First-principles data

| Crystal | Space group | Method | Direction-averaged coefficient of linear thermal expansion (CLTE) at 300 K [ppm/°C] | Average Gruneisen parameter at 300 K | Isochoric temperature derivative of pressure at 300 K [MPa/K] | Relative volume increase due to zero-point motion [% of volume] | V(300 K) [Å³/atom] | Density at 300 K [g/cm^3] | observed |
|---|---|---|---|---|---|---|---|---|---|
| CuBa2F6 | Cmce | r2SCAN meta-GGA | 26.0 | 1.84 | 4.5 | 0.85 | 15.54 | 5.37 | volume = 15.09 Å³/atom (diffraction) |